Calculated properties

Calculations on HgZn2SbI3 in Pmm2 with DD-r2SCANH with spin-orbit coupling yield a calculated bandgap energy of 1.66 eV.

Calculations on the (1 0 0) surface plane of Cs8Te in I4/m, No. 87 with r²SCAN (remark: perhaps lowered by a distortion) yield a surface formation energy of 0.07 J/m2.

Calculations on Sc4Mo5C9 in P-6m2 with r²SCAN yield a bulk resistivity at room temperature of 98.0 micro-ohm cm.

Calculations on AlTiB2O6 in C2/c with r2SCAN+U yield a compression modulus of 228 GPa.

With r2SCAN+rVV10, we obtain for Rb2Te2 in P63/mmc, No. 194 a magnetization M of 0.00 μB/atom.

Calculations on Na4YSb3Se8 in R-3m, No. 166 with r²SCAN yield an elastic shear modulus of 25 GPa and a Young's modulus of 63 GPa.

With r2SCAN+rVV10, we obtain for BeInAsTe in R3m a ΔE_f of -0.38 eV atom⁻¹.

With r2SCAN+rVV10, we obtain for HgGa2Te2 in P-3m1, No. 164 a ΔE_f of -0.23 eV atom⁻¹.

With isotropic Eliashberg theory in r2SCAN, we obtain for LiB in R-3m (spin-orbit: if heavy) a r2SCAN superconducting transition temperature from isotropic Eliashberg theory including any spin-orbit correction of 7.1 K.

Calculations on monoclinic Co4Al13 in C2/m, No. 12 with r²SCAN yield a magnetization M of 0.00 μB/atom.

Calculations on SmBi3Cr4O12 in Pm, No. 6 with a learned potential, quasi-harmonic to first order, on a structure that the potential relaxed and DFT didn't yield an average linear thermal expansion coefficient at 300 K (machine-learning potential) of 8.0 ×10⁻⁶ K⁻¹, a mean α_L (ML potential, 300–1000 K) of 9.3 ×10⁻⁶ K⁻¹, a Grüneisen parameter γ at 300 K (MLIP) of 1.59 and a thermal pressure coefficient αK_T at 300 K (MLIP) of 4.57 MPa/K.

Calculations on the (11-22) surface plane of YSF in P-6m2, No. 187 with r²SCAN yield a surface formation energy of 0.77 J/m2.

With r²SCAN, we obtain for Cs3TaNb2O6F6 in Pc (remark: without LO-TO splitting) a highest-frequency Γ mode without LO–TO splitting of 937 1/cm.

Calculations on scheelite-type NaBiW2O8 in I-4, No. 82 with HSE yield a calculated bandgap energy of 4.15 eV. In the lab, NaBiW2O8 (alloy, I41/a) shows a band gap of 3.5 eV (300 K, optical transmission).

Calculations on RbTeO3 in Fm-3m, No. 225 with r²SCAN yield an elastic shear modulus of 86 GPa and a Young's modulus of 215 GPa.

With HSE, we obtain for sillimanite (Al2SiO5) a calculated bandgap energy of 7.08 eV. Experimentally, it has a band gap of 9.1 eV (single crystal, XPS valence edge plus core-level electron energy loss onset).